Computed values

formula, symmetry, case, experiment, functional, remark, result
SnWO5, C2, -, -, M06-2X, -, calculated bandgap energy 7.03 eV
Cd3S2Te, "Cm, No. 8", under biaxial strain of +4.5% in the (001) plane, -, evGW@r²SCAN, -, calculated smallest direct gap 1.539 eV
cubic Pb2ScNbO6, Fm-3m, -, "Pb2ScNbO6 (alloy, Pm-3m): band gap 3.2 eV (optical absorption edge)", MS0, -, calculated bandgap energy 2.80 eV
Cu, "Fm-3m, No. 225", -, volume 11.81 Å³/atom (diffraction), DFT-PBEsol, -, V/N 11.3 A^3/atom
K2FeRuO6, "R3m, No. 160", -0.5% uniaxial deformation along [0001], -, DFT-r2SCAN, -, magnetic moment 0.18 μ_B/atom
PtP, "R-3m, No. 166", "-4.5% (0001) biaxial strain, out-of-plane dimension fixed", -, DFT-r2SCAN, -, mean nearest-neighbour distance 2.303 Å; shortest P–X distance (X in the first shell) 2.303 Å; maximum distance from P to its first-shell neighbors 2.496 Å
La2Co2PbGe3Si2, "Ima2, No. 46", -, -, DFT-r2SCAN, -, density of electronic states g(E) within roughly 0.4 eV on either side of the Fermi level 0.363 states/eV per atom; energy relative to the ordered C2 structure -5.389 meV/atom
In2ZrCl6, "P-31m, No. 162", -, -, DFT-HSE06, -, calculated smallest direct gap 3.009 eV
MgZnBiSbN4, "Pc, No. 7", -, -, DSH, "doubtful: the k-points may have missed a band edge, or a crossing of bands", calculated smallest direct gap 2.361 eV
YMnPdGe2, "I-4m2, No. 119", -, -, DFT-PBEsol, -, magnetic moment 0.70 μ_B/atom
Li2ZnSi, "F-43m, No. 216", -, -, DFT-HSE06, -, calculated smallest direct gap 1.772 eV
LaScO3, "P3m1, No. 156", -, LaScO3 (Pnma): band gap 6.0 eV (onset of optical conductivity), DFT-HSE06, -, calculated smallest direct gap 5.339 eV
MgGeO3, R32, -, MgGeO3 (phase not stated): formation enthalpy -1208.3 kJ/mol (298 K), DFT-HSE06, -, formation energy -2.14 eV atom⁻¹
IrTl2SbO8, "Cmmm, No. 65", -, -, LAK, -, largest single-site spin moment (m_max) 1.228 μB
AsS2, P63/mmc, -, -, HSE12s, doubtful: it includes the strain energy of another functional's geometry, total energy with respect to the C2/m structure 515.4 meV/atom
LaTeO, "Cmce, No. 64", under biaxial strain of +0.5% in the (001) plane, -, DFT-r2SCAN, -, "density of electronic states g(E) within roughly 0.4 eV on either side of the Fermi level 0.179 states/eV per atom; energy relative to the unstrained structure 0.413 meV/atom; average in-plane normal stress (+ tensile, − compressive) 0.631 GPa"